crystal & symmetry & system & theory & remark & result & experiment \\
\hline
MgRh₂S₄ & Fd3̄m, cubic & keeping the MnRh₂S₄ lattice & PET-OMat-S (machine-learned potential) & - & bulk modulus B 113 GPa & - \\
Nb₂Se₃ & P2₁/m, monoclinic & under biaxial strain of +3.6% in the (100) plane & r2SCAN meta-GGA & - & volume 22 Å^3/atom & unstrained Nb2Se3 (P21/m): volume = 20.02 Å³/atom (diffraction) \\
Ag3BiSe4 & I-42m & +1.2% biaxial strain in the (001) plane & MVS & - & DOS near EF (about ±0.2 eV) 0.449 states/eV per atom & - \\
Sn3Hg3Se2Te4 & C2/m & C2/m order with 33% unlike pairs & PET-OMAD-S (machine-learned potential) & - & formation energy -0.2 eV per atom & - \\
TiTaWCo & F4̄3m, cubic & - & MACE-MPA-0 (machine-learned potential) & without LO-TO splitting & ω_max(Γ) 214 cm^-1 & - \\
TiSSe & Pc, monoclinic & - & vdW-DF-cx & doubtful: it includes the strain energy of another functional's geometry & formation energy -1.0 eV per atom & - \\
PtCu & Pmmn & - & DFT (PBEsol) & - & formation energy -0.1 eV per atom & - \\
TiWAl₆ & C2/m, monoclinic & +1% [100] uniaxial strain, lateral dimensions fixed & LAK & - & DOS near EF (about ±0.2 eV) 0.182 states/eV per atom & - \\
CuAlS₂ & R3̄m, rhombohedral & - & PET-OMat-S (machine-learned potential) & - & formation energy -0.7 eV per atom & - \\
NbW8 & I4/mmm & - & rev-vdW-DF2 & - & calculated VBM–CBM gap 0.0 eV & - \\
Ca₂MgNi₄Al₃ & P4̄m2, tetragonal & - & DFT (PBEsol) & - & volume 17 Å^3/atom & - \\
FePd3B4 & Pmm2 & - & DFT (PBEsol) & - & total magnetic moment per atom 0.1 Bohr magnetons per atom & - \\
Pt₂CuZn & I4/mmm, tetragonal & - & HSE06 hybrid DFT & - & calculated VBM–CBM gap 0.0 eV & - \\
PbCl2-type CdF₂ & - & under biaxial strain of +3% in the (010) plane, other dimensions fixed & HSE06+BSE & - & refractive index at 589 nm including excitonic effects 1.721 & unstrained CdF2 (Fm-3m): refractive index = 1.56 (at 589 nm, 298 K) \\
HfCuGa2 & Cmcm & - & r2SCAN meta-GGA & - & D_calc 10.12 g/cm³; average nearest-neighbor distance 2.583 Å; lattice constant a 3.977 Å; b 9.898 Å; unit-cell parameter c 6.358 Å; average of the 9 shortest interatomic distances from the Cu site 2.632 Å & - \\
FePtPd₃Ni₃ & Pmm2, orthorhombic & - & DFT (PBEsol) & - & DOS near EF (about ±0.2 eV) 1.218 states/eV per atom; spin polarisation near the Fermi level -51.29 %; highest spin moment of any atom 3.090 μB & - \\
O & P42/mnm & - & SOGGA & - & highest spin moment of any atom 0.805 μB; median optical transition energy E_med 13.91 eV & - \\
Au₈Zn₂Mg & C2/m, monoclinic & keeping the Au₈Zn₂Ga lattice & HSE06 hybrid DFT & - & calculated VBM–CBM gap 0.0 eV & - \\
ScSb₂O₄Cl & P4/mmm, tetragonal & - & DFT (PBEsol) & - & lowest zone-centre optic mode frequency (negative when imaginary) 71.56 cm^-1; ⟨ε∞⟩ 6.669; orientationally averaged refractive index in the long-wavelength limit 2.583 & - \\
CaSnNb₂O₈ & I4̄m2, tetragonal & - & DFT (PBEsol) & - & volume 14 Å^3/atom & - \\
Ca3Ag3SbP2 & P-6 & - & DFT (PBEsol) & doubtful & static dielectric constant 33 & - \\
C40 TaSi₂ & - & under biaxial strain of +1.5% in the (0001) plane & r2SCAN meta-GGA & - & volume 15 Å^3/atom & unstrained TaSi2 (P6422): volume = 14.47 Å³/atom (diffraction) \\
Mg₄CdBeS₆ & P2/m, monoclinic & - & DFT (PBEsol) & - & bulk modulus B 81 GPa & - \\
LaYScAlO₆ & R3, rhombohedral & - & LDA (VWN) & doubtful & electron effective mass 1.71 mₑ & - \\